Relaxed structures from a DFT study of Ni on Li's site in LiTaO3 (R3c)

They can include metastable forms and reference structures, such as a clean host or a free molecule. Learned potentials proposed many of the starting structures, and made any amorphous part.

A periodic cell (Li15NiO48Ta16, atomic moments summing to 1 μB), relaxed in r2SCAN with forces of up to 0.16 eV/Å left:
80
Lattice="5.1374 -8.8982 0 -5.1374 -8.8982 0 -5.1374 -2.9661 -9.201" pbc="T T T"
Li -2.566 -16.303 -9.173
Li -5.134 -11.87 -9.174
Li -2.557 -7.414 -9.174
Ni -0.008 -11.876 -9.03
Ta -5.137 -14.834 -8.491
Ta -7.697 -10.361 -8.484
Ta -2.589 -10.376 -8.502
Ta -5.126 -5.933 -8.478
O -1.553 -11.732 -7.553
O -4.2 -19.449 -7.489
O -4.125 -16.146 -7.521
O -6.781 -15.045 -7.526
O -1.638 -15.025 -7.518
O -4.498 -13.292 -7.531
O -6.71 -11.697 -7.517
O -4.216 -10.585 -7.524
O -1.914 -8.861 -7.528
O -7.047 -8.836 -7.524
O -4.128 -7.269 -7.526
O -4.446 -4.449 -7.444
Li -2.576 -13.348 -6.874
Li 0.001 -8.877 -6.862
Li -2.534 -4.461 -6.853
Li -5.132 -8.898 -6.849
Ta -2.565 -16.308 -6.185
Ta -5.137 -11.87 -6.187
Ta 0.017 -11.87 -6.169
Ta -2.568 -7.423 -6.191
O -3.57 -17.626 -5.221
O -3.209 -14.769 -5.232
O -6.139 -13.19 -5.224
O -0.998 -13.18 -5.208
O -3.49 -12.068 -5.227
O -5.776 -10.328 -5.231
O -0.647 -10.34 -5.214
O -3.57 -8.74 -5.225
O -6.055 -7.618 -5.223
O -0.917 -7.627 -5.229
O -3.198 -5.888 -5.223
O -3.483 -3.161 -5.197
Li -2.576 -10.382 -4.572
Li 2.578 -10.366 -4.574
Li -5.125 -5.935 -4.577
Li 0.003 -5.935 -4.58
Ta -2.572 -13.351 -3.888
Ta -5.138 -8.898 -3.881
Ta -0.008 -8.898 -3.886
Ta -2.565 -4.45 -3.883
O -1.651 -18.003 -2.938
O -1.571 -14.666 -2.92
O -4.218 -13.554 -2.919
O 0.923 -13.547 -2.928
O -1.928 -11.811 -2.923
O -4.133 -10.225 -2.928
O 0.998 -10.218 -2.927
O -1.65 -9.096 -2.914
O -4.49 -7.359 -2.936
O 0.645 -7.365 -2.926
O -1.565 -5.776 -2.913
O -1.915 -2.92 -2.924
Li -0.003 -11.861 -2.272
Li -2.575 -7.409 -2.278
Li 2.566 -7.417 -2.286
Li 0.005 -2.972 -2.279
Ta 0.004 -14.824 -1.595
Ta -2.569 -10.39 -1.593
Ta 2.565 -10.388 -1.597
Ta -0.007 -5.935 -1.591
O -1.013 -16.13 -0.642
O -0.639 -13.287 -0.629
O -3.572 -11.705 -0.622
O 1.561 -11.703 -0.623
O -0.928 -10.58 -0.622
O -3.243 -8.858 -0.618
O 1.929 -8.839 -0.631
O -1.004 -7.26 -0.617
O -3.487 -6.137 -0.611
O 1.645 -6.134 -0.617
O -0.633 -4.407 -0.613
O -0.934 -1.722 -0.638

A periodic cell (Li15NiO48Ta16, atomic moments summing to 1 μB), relaxed in r2SCAN with forces of up to 0.26 eV/Å left:
80
Lattice="5.1374 -8.8982 0 -5.1374 -8.8982 0 -5.1374 -2.9661 -9.201" pbc="T T T"
Li -2.544 -16.276 -9.157
Li -5.164 -11.889 -9.175
Li -2.567 -7.448 -9.143
Ta -5.144 -14.85 -8.48
Ta -7.683 -10.368 -8.498
Ta -5.133 -5.912 -8.478
Ta -2.622 -10.403 -8.438
O -4.284 -19.49 -7.604
O -4.133 -16.157 -7.499
O -6.788 -15.048 -7.51
O -1.647 -15.046 -7.524
O -4.522 -13.296 -7.513
O -6.739 -11.695 -7.497
O -4.279 -10.569 -7.501
O -7.054 -8.86 -7.497
O -1.943 -8.865 -7.505
O -4.14 -7.245 -7.513
O -4.472 -4.431 -7.466
O -1.665 -11.709 -7.41
Li -2.605 -13.374 -6.851
Li -5.141 -8.876 -6.867
Li -2.567 -4.452 -6.851
Li -0.028 -8.895 -6.843
Ta -2.566 -16.326 -6.178
Ta -5.154 -11.873 -6.169
Ta -0.024 -11.887 -6.192
Ta -2.58 -7.419 -6.173
O -3.565 -17.642 -5.214
O -3.216 -14.784 -5.222
O -6.166 -13.196 -5.217
O -1.007 -13.202 -5.213
O -3.517 -12.077 -5.2
O -5.802 -10.345 -5.189
O -0.617 -10.33 -5.227
O -3.581 -8.746 -5.213
O -6.059 -7.623 -5.205
O -0.93 -7.627 -5.213
O -3.222 -5.892 -5.206
O -3.51 -3.164 -5.205
Li -0.006 -14.828 -4.564
Li -2.553 -10.387 -4.61
Li -0.022 -5.941 -4.556
Li 2.549 -10.388 -4.54
Ta -2.57 -13.381 -3.883
Ta -5.146 -8.92 -3.881
Ta 0.007 -8.904 -3.877
Ta -2.585 -4.44 -3.877
O -1.647 -17.989 -2.893
O -1.557 -14.673 -2.919
O -4.214 -13.556 -2.908
O 0.908 -13.569 -2.91
O -1.895 -11.837 -2.936
O -4.135 -10.235 -2.909
O 1.013 -10.213 -2.904
O -1.64 -9.127 -2.931
O -4.482 -7.393 -2.896
O 0.635 -7.359 -2.917
O -1.574 -5.765 -2.923
O -1.935 -2.916 -2.905
Li 0.024 -11.872 -2.267
Li -2.529 -7.439 -2.314
Li -0.012 -2.978 -2.269
Li 2.561 -7.396 -2.239
Ta 0.037 -14.855 -1.573
Ta -2.541 -10.452 -1.617
Ta 2.573 -10.376 -1.555
Ta -0.011 -5.918 -1.574
O -1.164 -16.09 -0.65
O -0.626 -13.325 -0.596
O -3.567 -11.722 -0.616
O 1.583 -11.702 -0.595
O -0.903 -10.623 -0.629
O -3.111 -8.89 -0.631
O 1.893 -8.859 -0.587
O -1.008 -7.257 -0.617
O -3.433 -6.065 -0.612
O 1.589 -6.129 -0.574
O -0.653 -4.372 -0.633
O -0.906 -1.64 -0.604
Ni -4.95 -8.467 -0.184

A periodic cell (Li15NiO48Ta16, charge +2, atomic moments summing to 1 μB), relaxed in r2SCAN with forces of up to 0.38 eV/Å left:
80
Lattice="5.1374 -8.8982 0 -5.1374 -8.8982 0 -5.1374 -2.9661 -9.201" pbc="T T T"
Li -5.138 -11.81 -9.154
Li -7.657 -7.45 -9.153
Li -2.622 -7.449 -9.162
Ta -5.141 -14.826 -8.465
Ta -7.794 -10.382 -8.465
Ta -2.513 -10.44 -8.47
Ta -5.115 -5.87 -8.458
Li -5.136 -8.893 -7.715
O -6.774 -15.046 -7.45
O -1.615 -15.019 -7.482
O -6.743 -11.673 -7.499
O -4.213 -10.612 -7.505
O -1.915 -8.894 -7.498
O -7.091 -8.838 -7.519
O -4.112 -7.256 -7.505
O -4.219 -19.426 -7.393
O -4.141 -16.129 -7.448
O -4.528 -13.309 -7.445
O -1.618 -11.74 -7.396
O -4.429 -4.44 -7.396
Li -2.603 -13.375 -6.845
Li -7.662 -13.338 -6.844
Li -0.015 -8.866 -6.838
Ta -2.575 -16.318 -6.207
Ta -0.005 -11.88 -6.224
Ta -5.14 -11.837 -6.201
Ta -2.565 -7.406 -6.214
O -3.529 -17.599 -5.168
O -3.205 -14.756 -5.21
O -6.173 -13.184 -5.218
O -3.554 -12.05 -5.159
O -3.488 -8.814 -5.162
O -0.909 -7.65 -5.202
O -3.201 -5.949 -5.159
O -1.003 -13.126 -5.102
O -5.871 -10.353 -5.122
O -0.573 -10.38 -5.091
O -6.052 -7.547 -5.148
O -3.55 -3.207 -5.102
Li -5.145 -14.825 -4.638
Li 0.013 -14.74 -4.603
Li -2.473 -10.454 -4.648
Li 2.468 -10.425 -4.648
Ta -5.092 -8.872 -4.142
Ta -2.622 -13.386 -3.878
Ta -0.006 -8.845 -3.874
Ta -2.514 -4.46 -3.883
Li 0.007 -11.844 -3.296
O 0.917 -13.598 -2.913
O -4.239 -13.541 -2.865
O -1.981 -11.771 -2.924
O 1.104 -10.176 -2.924
O 0.682 -7.353 -2.882
O -1.558 -5.795 -2.881
O -1.924 -2.952 -2.85
O -1.597 -14.64 -2.848
O -1.599 -9.091 -2.831
O -4.515 -7.453 -2.813
O -1.444 -17.946 -2.656
O -4.224 -10.119 -2.747
Li -2.568 -7.407 -2.282
Li -0.008 -2.967 -2.258
Li 2.579 -7.394 -2.243
Ta 0.01 -14.716 -1.585
Ta -2.489 -10.449 -1.583
Ta -0.008 -5.948 -1.567
Ta 2.486 -10.453 -1.546
Ni -5.129 -8.899 -1.464
O -0.938 -16.258 -0.626
O -3.536 -11.692 -0.564
O 1.922 -8.905 -0.556
O -3.394 -8.843 -0.639
O -1.043 -7.239 -0.565
O -3.526 -6.112 -0.569
O -0.881 -1.653 -0.604
O -0.703 -13.331 -0.513
O 1.597 -11.75 -0.512
O -0.938 -10.529 -0.504
O 1.626 -6.19 -0.547
O -0.597 -4.427 -0.533

A periodic cell (Li37NiO114Ta38, charge +1, atomic moments summing to 1.9 μB), relaxed in r2SCAN:
190
Lattice="7.706 10.3812 4.6005 12.8434 -1.483 -4.6005 -5.1374 11.8642 -4.6005" pbc="T T T"
Ni 7.707 10.381 -8.989
O 8.351 8.969 -7.571
O 6.162 10.531 -7.571
O 8.608 11.645 -7.572
Li 5.134 8.893 -6.879
Li 10.277 8.897 -6.881
Li 7.703 13.352 -6.878
Ta 10.286 5.931 -6.173
Ta 2.565 10.371 -6.173
Ta 10.27 14.838 -6.173
Ta 7.707 10.381 -6.131
O 12.203 3.006 -5.223
O 9.273 4.612 -5.221
O 6.787 5.723 -5.225
O 11.926 5.726 -5.22
O 4.497 7.466 -5.228
O 9.629 7.471 -5.234
O 6.713 9.048 -5.226
O 1.566 9.056 -5.219
O 11.84 9.059 -5.225
O -0.929 10.178 -5.222
O 4.226 10.174 -5.234
O 9.359 10.188 -5.227
O 1.929 11.911 -5.223
O 7.05 11.911 -5.228
O 12.203 11.915 -5.226
O 4.133 13.508 -5.224
O 9.268 13.501 -5.232
O 6.787 14.621 -5.228
O 11.921 14.622 -5.223
O 9.632 16.364 -5.221
O 11.849 17.962 -5.221
Li 10.279 2.974 -4.571
Li 2.569 7.412 -4.567
Li 7.71 7.405 -4.562
Li 12.848 7.414 -4.567
Li 0.008 11.856 -4.571
Li 5.129 11.866 -4.561
Li 10.283 11.871 -4.561
Li 7.706 16.314 -4.567
Li 12.835 16.31 -4.571
Ta 10.234 0.027 -3.899
Ta 7.71 4.448 -3.882
Ta 12.846 4.445 -3.876
Ta -0.004 8.897 -3.876
Ta 5.126 8.894 -3.874
Ta 10.283 8.889 -3.874
Ta 2.566 13.343 -3.882
Ta -2.525 13.368 -3.899
Ta 7.709 13.359 -3.874
Ta 12.842 13.351 -3.882
Ta 15.409 17.747 -3.898
Ta 10.276 17.8 -3.876
O 8.63 -0.201 -2.921
O 5.781 1.531 -2.925
O 10.922 1.526 -2.931
O 3.572 3.127 -2.925
O 8.71 3.122 -2.925
O 13.851 3.121 -2.924
O 6.057 4.24 -2.922
O 11.196 4.238 -2.926
O 3.213 5.983 -2.926
O 8.35 5.979 -2.926
O 13.489 5.976 -2.922
O 0.999 7.577 -2.92
O 6.139 7.577 -2.925
O 11.279 7.57 -2.923
O -1.654 8.69 -2.926
O 3.484 8.694 -2.925
O 8.628 8.69 -2.93
O 13.763 8.69 -2.925
O 0.641 10.432 -2.927
O 5.78 10.43 -2.931
O 10.919 10.428 -2.928
O 16.056 10.43 -2.927
O -1.57 12.026 -2.929
O 3.571 12.026 -2.924
O 8.71 12.026 -2.929
O 13.85 12.024 -2.921
O 0.917 13.142 -2.927
O 6.061 13.142 -2.927
O 11.198 13.141 -2.925
O 16.334 13.14 -2.924
O -1.921 14.874 -2.922
O 3.212 14.882 -2.923
O 8.355 14.883 -2.925
O 13.492 14.882 -2.928
O 1.004 16.475 -2.923
O 6.143 16.473 -2.924
O 11.282 16.476 -2.924
O 16.41 16.473 -2.919
O 3.491 17.59 -2.927
O 8.631 17.593 -2.921
O 13.768 17.594 -2.93
O 10.922 19.335 -2.926
Li 7.7 1.485 -2.26
Li -0.001 5.932 -2.268
Li 5.136 5.933 -2.267
Li 10.274 5.927 -2.268
Li 15.412 5.929 -2.269
Li 2.566 10.382 -2.268
Li 7.706 10.38 -2.269
Li 12.842 10.378 -2.267
Li 0.006 14.833 -2.26
Li 5.14 14.829 -2.267
Li 10.278 14.83 -2.268
Li 15.412 14.822 -2.26
Li 7.707 19.279 -2.268
Ta 0.016 2.977 -1.598
Ta 5.143 2.974 -1.593
Ta 10.275 2.964 -1.58
Ta 2.566 7.411 -1.577
Ta 7.707 7.415 -1.582
Ta 12.849 7.413 -1.577
Ta 17.964 7.421 -1.598
Ta 0 11.864 -1.58
Ta 5.139 11.863 -1.582
Ta 10.275 11.863 -1.582
Ta 15.403 11.863 -1.593
Ta 2.575 16.304 -1.593
Ta 7.705 16.318 -1.578
Ta 12.845 16.312 -1.581
Ta 5.141 20.743 -1.598
O 1.87 0.033 -0.628
O 4.126 1.627 -0.636
O 1.658 2.759 -0.633
O 6.779 2.757 -0.623
O 4.493 4.492 -0.621
O 9.631 4.495 -0.625
O 1.563 6.09 -0.623
O 6.701 6.094 -0.624
O 11.842 6.091 -0.623
O 4.214 7.208 -0.621
O 9.355 7.205 -0.626
O 14.497 7.206 -0.625
O 1.925 8.947 -0.625
O 7.065 8.948 -0.63
O 12.204 8.945 -0.622
O 17.334 8.955 -0.635
O 4.133 10.543 -0.624
O 9.273 10.541 -0.628
O 14.416 10.543 -0.619
O 19.588 10.501 -0.628
O 1.647 11.66 -0.625
O 6.787 11.657 -0.629
O 11.924 11.653 -0.625
O 17.08 11.658 -0.636
O 4.498 13.399 -0.626
O 9.635 13.398 -0.626
O 14.775 13.392 -0.624
O 1.568 14.997 -0.622
O 6.705 14.994 -0.62
O 11.845 14.99 -0.623
O 4.214 16.111 -0.621
O 9.356 16.108 -0.625
O 1.917 17.861 -0.637
O 7.064 17.85 -0.625
O 4.13 19.432 -0.633
O 1.664 20.612 -0.628
Li 7.703 4.449 0.028
Li 2.569 4.455 0.032
Li 5.14 8.899 0.023
Li 10.274 8.897 0.023
Li 15.408 8.892 0.032
Li 2.573 13.349 0.028
Li 7.708 13.345 0.023
Li 12.846 13.342 0.028
Li 5.145 17.793 0.031
Ta 5.137 5.933 0.72
Ta 10.274 5.925 0.713
Ta 2.563 10.384 0.713
Ta 7.706 10.381 0.715
Ta 12.842 10.38 0.72
Ta 5.138 14.829 0.72
Ta 10.28 14.833 0.712
O 3.49 5.721 1.679
O 5.783 7.465 1.682
O 10.92 7.462 1.675
O 3.57 9.059 1.677
O 8.712 9.055 1.666
O 13.851 9.06 1.681
O 6.054 10.175 1.664
O 11.195 10.175 1.683
O 8.353 11.917 1.663
O 6.141 13.507 1.684
O 8.629 14.625 1.675
O 5.778 16.365 1.678
Li 7.715 7.42 2.306
Li 5.14 11.854 2.307
Li 10.268 11.868 2.3

A periodic cell (Li37NiO114Ta38, charge +3), relaxed in r2SCAN:
190
Lattice="7.706 10.3812 4.6005 12.8434 -1.483 -4.6005 -5.1374 11.8642 -4.6005" pbc="T T T"
O 8.401 8.91 -7.437
O 6.088 10.512 -7.436
O 8.631 11.715 -7.437
Li 5.103 8.883 -6.846
Li 10.305 8.871 -6.846
Li 7.712 13.381 -6.844
Ta 10.283 5.915 -6.156
Ta 2.553 10.377 -6.156
Ta 7.708 10.378 -6.247
Ta 10.283 14.84 -6.156
O 12.156 2.97 -5.174
O 9.263 4.601 -5.214
O 6.786 5.715 -5.213
O 11.925 5.706 -5.207
O 9.643 7.445 -5.197
O 4.51 7.468 -5.23
O 1.554 9.06 -5.204
O 11.827 9.065 -5.229
O -0.933 10.228 -5.176
O 4.199 10.169 -5.198
O 1.927 11.919 -5.215
O 12.205 11.911 -5.214
O 4.129 13.508 -5.213
O 9.278 13.521 -5.197
O 6.784 14.603 -5.23
O 11.931 14.614 -5.215
O 9.643 16.365 -5.205
O 11.897 17.936 -5.176
O 6.727 9.101 -5.138
O 9.305 10.169 -5.141
O 7.09 11.866 -5.14
Li 10.243 2.946 -4.551
Li 2.569 7.409 -4.567
Li 7.713 7.423 -4.638
Li 12.846 7.411 -4.567
Li 0.002 11.896 -4.552
Li 5.144 11.851 -4.641
Li 10.263 11.861 -4.639
Li 7.705 16.311 -4.567
Li 12.874 16.291 -4.554
Ta 10.275 -0.066 -3.862
Ta 7.683 4.409 -3.888
Ta 12.854 4.451 -3.851
Ta 0.001 8.883 -3.851
Ta 5.124 8.889 -3.875
Ta 10.287 8.886 -3.874
Ta 12.888 13.343 -3.888
Ta -2.622 13.375 -3.863
Ta 2.548 13.383 -3.888
Ta 7.708 13.359 -3.874
Ta 10.266 17.798 -3.851
Ta 15.466 17.824 -3.863
Li 7.707 10.377 -3.331
O 8.645 -0.21 -2.915
O 5.785 1.52 -2.9
O 10.928 1.5 -2.934
O 3.582 3.109 -2.931
O 8.713 3.108 -2.926
O 13.854 3.125 -2.909
O 6.052 4.223 -2.907
O 11.199 4.232 -2.909
O 3.187 5.952 -2.913
O 8.355 5.955 -2.9
O 13.502 5.969 -2.908
O 0.99 7.562 -2.908
O 6.129 7.568 -2.901
O 11.307 7.571 -2.909
O -1.648 8.681 -2.908
O 3.475 8.665 -2.909
O 8.632 8.679 -2.907
O 13.801 8.677 -2.911
O 0.637 10.427 -2.909
O 5.771 10.428 -2.907
O 10.93 10.417 -2.901
O 16.066 10.441 -2.931
O -1.594 12.028 -2.933
O 3.551 12.028 -2.9
O 8.716 12.029 -2.907
O 13.865 12.023 -2.909
O 0.907 13.142 -2.926
O 16.34 13.143 -2.899
O 6.06 13.15 -2.902
O 11.213 13.152 -2.898
O -1.933 14.86 -2.916
O 3.203 14.889 -2.91
O 8.338 14.899 -2.909
O 13.499 14.885 -2.926
O 0.997 16.472 -2.9
O 6.133 16.505 -2.912
O 11.284 16.476 -2.91
O 16.409 16.485 -2.916
O 3.473 17.587 -2.931
O 8.627 17.602 -2.908
O 13.786 17.609 -2.934
O 10.915 19.329 -2.91
Li 7.703 1.472 -2.263
Li 10.311 5.917 -2.301
Li 15.392 5.921 -2.276
Li 0.001 5.952 -2.272
Li 2.54 10.353 -2.301
Li 12.861 10.369 -2.25
Li -0.004 14.834 -2.264
Li 15.421 14.827 -2.263
Li 10.268 14.863 -2.302
Li 7.724 19.263 -2.276
Li 5.122 5.918 -2.249
Li 5.136 14.847 -2.25
Ta 5.105 2.95 -1.566
Ta 10.28 2.935 -1.602
Ta 0.008 3.039 -1.581
Ta 7.718 7.341 -1.641
Ta 2.557 7.393 -1.571
Ta 12.867 7.41 -1.57
Ta 17.913 7.38 -1.582
Ta 15.44 11.84 -1.566
Ta -0.026 11.871 -1.602
Ta 5.07 11.888 -1.642
Ta 10.332 11.907 -1.641
Ta 2.575 16.346 -1.567
Ta 7.698 16.331 -1.57
Ta 12.866 16.328 -1.601
Ta 5.2 20.715 -1.582
O 1.72 0.032 -0.675
O 19.661 10.368 -0.674
O 1.741 20.738 -0.676
O 4.068 1.611 -0.648
O 1.635 2.78 -0.597
O 6.766 2.754 -0.603
O 4.489 4.475 -0.6
O 9.635 4.493 -0.628
O 1.531 6.06 -0.635
O 6.701 6.085 -0.613
O 11.841 6.113 -0.599
O 4.2 7.167 -0.619
O 9.334 7.238 -0.607
O 14.535 7.189 -0.636
O 1.946 8.931 -0.599
O 6.979 8.893 -0.57
O 12.242 8.946 -0.619
O 17.325 8.92 -0.596
O 4.172 10.541 -0.607
O 9.357 10.491 -0.57
O 14.428 10.543 -0.599
O 17.118 11.612 -0.648
O 1.646 11.652 -0.627
O 11.927 11.654 -0.613
O 6.784 11.751 -0.571
O 4.491 13.397 -0.614
O 9.613 13.358 -0.605
O 14.779 13.375 -0.603
O 1.575 15.006 -0.604
O 6.679 15.021 -0.619
O 11.84 14.992 -0.627
O 4.204 16.117 -0.6
O 9.335 16.093 -0.599
O 1.933 17.913 -0.649
O 7.055 17.886 -0.635
O 4.162 19.437 -0.596
Li 5.035 8.817 -0.065
Li 10.394 8.845 -0.065
Li 7.691 13.475 -0.055
Li 7.686 4.441 0.037
Li 12.859 13.329 0.037
Li 2.575 13.365 0.037
Li 2.568 4.459 0.061
Li 15.402 8.887 0.06
Li 5.151 17.787 0.06
Ta 7.706 10.379 0.329
Ta 5.141 5.918 0.735
Ta 10.245 5.892 0.683
Ta 2.554 10.423 0.682
Ta 12.852 10.386 0.736
Ta 5.127 14.831 0.736
Ta 10.321 14.818 0.683
O 3.49 5.725 1.69
O 5.776 7.475 1.685
O 10.829 7.506 1.666
O 3.66 9.111 1.666
O 13.846 9.053 1.69
O 11.186 10.158 1.685
O 6.16 13.502 1.683
O 8.633 14.523 1.668
O 5.786 16.357 1.69
O 8.529 9.171 1.873
O 6.25 10.272 1.874
O 8.343 11.696 1.872
Li 7.67 7.377 2.325
Li 10.325 11.847 2.325
Li 5.125 11.912 2.325
Ni 7.708 10.378 3.048

A periodic cell (Li37NiO114Ta38, charge -1), relaxed in r2SCAN with forces of up to 0.18 eV/Å left:
190
Lattice="7.706 10.3812 4.6005 12.8434 -1.483 -4.6005 -5.1374 11.8642 -4.6005" pbc="T T T"
O 8.366 8.953 -7.462
O 6.074 10.547 -7.414
O 8.641 11.759 -7.325
Li 10.276 8.922 -6.861
Li 5.114 8.889 -6.834
Li 7.677 13.387 -6.796
Ta 10.258 5.935 -6.182
Ta 2.554 10.379 -6.168
Ta 7.697 10.407 -6.177
Ta 10.281 14.802 -6.184
O 12.242 2.969 -5.185
O 9.266 4.603 -5.226
O 6.791 5.738 -5.222
O 11.91 5.713 -5.228
O 4.494 7.469 -5.221
O 9.629 7.458 -5.206
O 1.559 9.044 -5.216
O 6.697 9.065 -5.18
O 11.822 9.06 -5.23
O -0.909 10.162 -5.241
O 4.195 10.175 -5.203
O 9.334 10.165 -5.177
O 1.904 11.906 -5.204
O 7.034 11.915 -5.159
O 12.187 11.925 -5.217
O 4.126 13.503 -5.217
O 9.263 13.531 -5.18
O 6.774 14.624 -5.216
O 11.935 14.634 -5.219
O 9.644 16.366 -5.222
O 11.851 17.962 -5.218
Li 10.29 2.944 -4.576
Li 2.574 7.416 -4.558
Li 7.703 7.425 -4.558
Li 12.832 7.408 -4.572
Li -0.04 11.88 -4.557
Li 10.26 11.866 -4.569
Li 7.721 16.304 -4.57
Li 12.857 16.323 -4.562
Li 5.119 11.863 -4.544
Ta 7.694 4.448 -3.877
Ta 12.83 4.42 -3.895
Ta -0.003 8.89 -3.873
Ta 5.146 8.901 -3.874
Ta 10.266 8.906 -3.877
Ta 7.69 13.342 -3.861
Ta -2.694 13.374 -3.916
Ta 2.56 13.356 -3.872
Ta 12.839 13.356 -3.878
Ta 10.271 17.788 -3.891
Ta 15.414 17.859 -3.873
Ta 10.243 -0.038 -3.833
O 8.569 -0.192 -2.907
O 5.776 1.523 -2.917
O 10.906 1.516 -2.899
O 3.595 3.128 -2.943
O 8.699 3.125 -2.918
O 13.837 3.145 -2.886
O 11.18 4.233 -2.923
O 6.062 4.251 -2.92
O 3.217 5.986 -2.919
O 8.348 5.983 -2.92
O 13.477 5.977 -2.932
O 0.995 7.57 -2.915
O 6.132 7.572 -2.901
O 11.272 7.572 -2.921
O -1.654 8.699 -2.921
O 3.481 8.695 -2.92
O 8.623 8.692 -2.907
O 13.755 8.69 -2.926
O 0.622 10.435 -2.929
O 5.771 10.435 -2.907
O 10.924 10.435 -2.919
O 16.048 10.441 -2.922
O 3.562 12.028 -2.914
O 8.701 12.028 -2.905
O 13.832 12.028 -2.923
O -1.597 12.07 -2.927
O 11.19 13.148 -2.923
O 16.338 13.141 -2.906
O 0.914 13.154 -2.916
O 6.041 13.16 -2.894
O -1.949 14.896 -2.908
O 3.207 14.883 -2.915
O 8.345 14.883 -2.907
O 13.492 14.888 -2.922
O 1.005 16.484 -2.911
O 6.135 16.463 -2.922
O 11.283 16.479 -2.92
O 16.412 16.5 -2.926
O 3.493 17.593 -2.92
O 8.623 17.584 -2.923
O 13.768 17.607 -2.923
O 10.907 19.326 -2.915
Li 7.685 1.491 -2.252
Li 5.137 5.927 -2.253
Li 10.272 5.927 -2.278
Li 15.406 5.934 -2.271
Li 2.548 10.387 -2.263
Li 7.7 10.382 -2.264
Li 12.841 10.376 -2.268
Li -0.024 14.836 -2.278
Li 10.275 14.836 -2.264
Li 15.414 14.844 -2.275
Li 7.726 19.259 -2.265
Li -0.002 5.903 -2.25
Li 5.122 14.836 -2.239
Ta 0.093 2.899 -1.558
Ta 5.124 2.961 -1.561
Ta 10.267 2.951 -1.588
Ta 2.574 7.425 -1.576
Ta 7.708 7.414 -1.576
Ta 12.84 7.396 -1.594
Ta 17.98 7.43 -1.57
Ta -0.046 11.883 -1.601
Ta 5.127 11.871 -1.571
Ta 10.279 11.868 -1.58
Ta 15.404 11.876 -1.572
Ta 2.573 16.326 -1.554
Ta 7.707 16.31 -1.576
Ta 12.848 16.318 -1.58
Ta 5.175 20.692 -1.633
O 2.023 0.033 -0.669
O 19.358 10.606 -0.659
O 4.139 1.662 -0.611
O 6.791 2.76 -0.623
O 1.802 2.939 -0.643
O 4.516 4.518 -0.62
O 9.614 4.491 -0.624
O 1.57 6.109 -0.611
O 6.714 6.098 -0.605
O 11.837 6.073 -0.629
O 4.218 7.218 -0.615
O 9.359 7.205 -0.62
O 14.49 7.205 -0.627
O 12.203 8.937 -0.633
O 17.305 8.931 -0.584
O 1.919 8.953 -0.624
O 7.063 8.95 -0.614
O 4.125 10.546 -0.617
O 9.272 10.538 -0.636
O 14.398 10.53 -0.634
O 1.618 11.659 -0.629
O 6.779 11.652 -0.623
O 11.922 11.661 -0.619
O 17 11.665 -0.573
O 4.487 13.395 -0.601
O 9.641 13.406 -0.629
O 14.743 13.409 -0.624
O 1.567 14.995 -0.613
O 6.704 14.99 -0.615
O 11.846 15.001 -0.627
O 4.218 16.105 -0.614
O 9.354 16.114 -0.615
O 7.049 17.842 -0.621
O 1.933 17.86 -0.619
O 4.136 19.444 -0.624
O 1.653 20.582 -0.625
Li 7.695 4.444 0.048
Li 5.132 8.908 0.045
Li 10.281 8.898 0.005
Li 15.39 8.888 0.043
Li 2.555 13.345 0.038
Li 7.713 13.348 0.042
Li 12.834 13.354 0.046
Li 5.122 17.79 0.049
Li 2.621 4.521 0.07
Ta 5.144 5.944 0.733
Ta 10.267 5.893 0.697
Ta 2.553 10.396 0.715
Ta 7.711 10.382 0.717
Ta 12.857 10.374 0.708
Ta 5.156 14.812 0.746
Ta 10.276 14.835 0.727
O 11.198 10.153 1.646
O 8.415 11.948 1.585
O 3.492 5.736 1.676
O 10.946 7.438 1.66
O 5.786 7.483 1.681
O 8.723 9.046 1.655
O 13.834 9.042 1.679
O 3.57 9.078 1.68
O 6.065 10.202 1.688
O 6.175 13.519 1.687
O 8.643 14.618 1.681
O 5.78 16.365 1.683
Li 7.701 7.407 2.331
Li 10.355 11.851 2.271
Li 5.13 11.91 2.358
Ni 7.968 10.961 4.067
